DFT results

SbSeI (Pnma) was studied in r2SCAN+D3(BJ), where its volume equals 32.1 Å³/atom. In experiments on SbSeI (Pnma), the volume is 31.15 Å³/atom (diffraction).